Compound & Symmetry & Method & Remark & Result & experiment \\
\hline
SrZr(BO3)2 & R-3 & DFT-HSE06 & - & computed Eg^dir 6.49 eV; computed Eg (with SOC) 6.49 eV & - \\
KAuCl2 & R-3m & DFT-HSE06 & - & computed Eg^dir 5.27 eV; computed Eg (with SOC) 4.71 eV; computed minimum vertical band gap in the presence of SOC 4.97 eV & - \\
Ca4BiAsO & I4mm & DFT-r2SCAN & - & computed Eg^dir 1.63 eV; computed Eg (with SOC) 1.05 eV & - \\
Mn3Cr2V(PO4)6 & P1 & r²SCAN+U & - & computed Eg^dir 0.51 eV & - \\
TiSn3O8 & Immm & DFT-HSE06 & - & computed Eg^dir 3.76 eV; computed Eg (with SOC) 3.76 eV; computed minimum vertical band gap in the presence of SOC 3.76 eV & - \\
C11H5N3O4 & P-1 & DFT-HSE06 & - & computed Eg^dir 2.40 eV; computed Eg (with SOC) 2.37 eV & - \\
molybdenum sulfide selenide (MoSeS) & P-3m1 & GW (G0W0@r²SCAN) & - & computed Eg^dir 1.87 eV; Z(VBM) 0.74; quasiparticle renormalization factor Z at the CBM 0.76; computed Eg (with SOC) 1.18 eV; computed minimum vertical band gap in the presence of SOC 1.82 eV & MoSeS (P3m1): optical gap = 1.78 eV (film, 1 layer, 0 K, photoluminescence of the neutral exciton) \\
Cs4Mn3Cl10 & I4/mmm & DFT-HSE06 & - & computed Eg^dir 5.54 eV & - \\
Li3Mg2RhO6 & C2/m & DFT-HSE06 & - & computed Eg^dir 1.54 eV & - \\
CuCm2(SO4)2(TeO3)2 & P-1 & DFT-r2SCAN & - & computed Eg^dir 1.75 eV & - \\
NaLiMoO4 & Cmcm & DFT-HSE06 & - & computed Eg^dir 5.90 eV; computed Eg (with SOC) 5.78 eV & - \\
PbYCuO3 & Cmcm & DFT-HSE06 & - & computed Eg^dir 3.28 eV; computed Eg (with SOC) 2.82 eV; computed minimum vertical band gap in the presence of SOC 3.10 eV & - \\
barium hexafluoroiridate(IV) (BaIrF6) & R-3 & DFT-HSE06 & - & computed Eg^dir 2.19 eV & - \\
MgScAlO4 & R3m & DFT-HSE06 & - & computed Eg^dir 6.11 eV; computed Eg (with SOC) 6.11 eV & - \\
Ra2N2I & C2/c & DFT-HSE06 & - & computed Eg^dir 0.81 eV & - \\
CuMgScSe3 & P2_1/m & DFT-HSE06 & - & computed Eg^dir 1.39 eV; computed Eg (with SOC) 1.36 eV & - \\
RbAgMgSe2 & Cmme & DFT-HSE06 & - & computed Eg^dir 2.84 eV; computed Eg (with SOC) 2.84 eV & - \\
RbC10 & Im-3 & DFT-HSE06 & - & computed Eg^dir 0.85 eV; computed Eg (with SOC) 0.81 eV & - \\
SrTiO3 & P21/m & DFT-HSE06 & - & computed Eg^dir 5.94 eV; computed Eg (with SOC) 5.79 eV & SrTiO3 (Pm-3m): band gap = 3.1 eV (powder, diffuse reflectance); SrTiO3 (cubic perovskite): smallest direct gap = 3.75 eV (298 K, Gamma-Gamma) \\
SrFeTeO6 & C2 & DFT-HSE06 & - & computed Eg^dir 1.71 eV; computed Eg (with SOC) 1.61 eV & - \\
Mn2Ge2O7 & C2/m & DFT-HSE06 & - & computed Eg^dir 2.02 eV & - \\
Pr2Si2O7 & P21/c & DFT-r2SCAN & 4f levels left out & computed Eg^dir 5.76 eV & - \\
PrP5 & P21/m & DFT-HSE06 & 4f levels left out & computed Eg^dir 1.44 eV & - \\
C11H10N2O & Cc & DFT-HSE06 & - & computed Eg^dir 4.68 eV; computed Eg (with SOC) 4.58 eV & - \\
BaAg6Te4 & Cm & r²SCAN+rVV10 & - & computed Eg^dir 0.28 eV; computed Eg (with SOC) 0.20 eV & - \\
K2BaO2 & P-3m1 & DFT-HSE06 & - & computed Eg^dir 4.17 eV; computed Eg (with SOC) 3.76 eV & - \\
Rb2Cd2SeS2 & C2/m & DFT-HSE06 & - & computed Eg^dir 1.80 eV; computed Eg (with SOC) 1.77 eV & - \\
K3PrDy2O6 & C2/m & DFT-r2SCAN & 4f levels left out & computed Eg^dir 4.36 eV & - \\
Fr2AuO2 & I4/mmm & DFT-HSE06 & - & computed Eg^dir 1.53 eV & - \\
Cs2TlSc3F12 & R-3m & DFT-HSE06 & - & computed Eg^dir 6.57 eV; computed Eg (with SOC) 6.27 eV; computed minimum vertical band gap in the presence of SOC 6.28 eV & - \\
Cs3BiSb2O6 & P-3m1 & DFT-HSE06 & - & computed Eg^dir 2.30 eV; computed Eg (with SOC) 1.63 eV; computed minimum vertical band gap in the presence of SOC 1.63 eV & - \\
SeS2 & P1 & r²SCAN+rVV10 & - & computed Eg^dir 1.54 eV & - \\